## IrCuAl3 (P3m1)
GGA-PBE results
electronic density of states near the Fermi level (within about 0.2 eV): 0.199 states/eV per atom

## tiemannite (HgSe), -2.4% biaxial strain in the (111) plane
LDA results
lowest Γ-point phonon frequency excluding acoustic modes (imaginary reported as negative): 142.4 cm⁻¹

## ordered CdS0.5Se0.5 (P3m1, trigonal)
r²SCAN results
formation energy from the elements: -0.77 eV atom⁻¹

## wurtzite CuCl, +2% uniaxial strain along [1-100], other dimensions held
GGA-PBE results
remark: without LO-TO splitting
top zone-centre optical mode: 237 cm⁻¹
experimental value: unstrained CuCl (F-43m): highest zone-centre phonon 166 cm⁻¹ (4.2 K, inelastic neutron scattering)

## HfNbP2 (P-6m2), +0.75% uniaxial strain along [1-100]
MACE-MPA-0 (machine-learned potential) results
volume: 16.9 Å3/atom

## Al2YScO6 (Fm-3m, cubic)
PW91 results
CBM effective mass: 0.66 m₀

## AgNiIn2 (F-43m, cubic)
r²SCAN results
electronic density of states near the Fermi level (within about 0.2 eV): 0.321 states/eV per atom
mean Fermi speed: 8.659 10⁵ m/s

## Pb2MnLa (I4/mmm, tetragonal)
GGA-PBEsol results
remark: not the ground state
net magnetization: 0.98 μ_B/atom

## tetragonal ZrOS, +1.5% biaxial strain in the (001) plane
GGA-PBE results
lowest Γ-point phonon frequency excluding acoustic modes (imaginary reported as negative): 156.2 cm⁻¹

## PbMgLi2 (P63/mmc, hexagonal), +2.4% biaxial strain in the (10-10) plane
HSE results
calculated E_gap: 0.00 eV

## rhombohedral YOF (R-3m, rhombohedral)
PET-OMat-S (machine-learned potential) results
remark: without LO-TO splitting
top zone-centre optical mode: 471 cm⁻¹

## TiAgCoAl (Pmmm)
GGA-PBEsol results
ρ_calc: 7.097 g cm⁻³
nearest-neighbor distance averaged over all atoms: 2.574 Å
length of lattice vector a: 3.072 Å
unit cell dimension b: 4.131 Å
lattice constant c: 4.455 Å
mean Ag-site bond distance (CN = 8): 2.640 Å

## SnNiLa2O6 (P21/c, monoclinic), +0.5% biaxial strain in the (001) plane
r2SCANh results
net magnetization: 0.20 μ_B/atom

## TiSrO3 (P4mm, tetragonal)
PBE0 results
calculated E_gap: 4.05 eV
experimental value: TiSrO3 (perovskite): band gap 3.2 eV (n-type anode, band-gap light photon energy)

## Ta2Zr (Fd-3m, cubic)
GGA-PBEsol results
lowest Γ-point phonon frequency excluding acoustic modes (imaginary reported as negative): 50.54 cm⁻¹

## GeSi2 (C2/m, monoclinic), -3% biaxial strain in the (001) plane
PW91 results
strain energy: 21.67 meV atom⁻¹
mean biaxial stress (tension positive): -5.479 GPa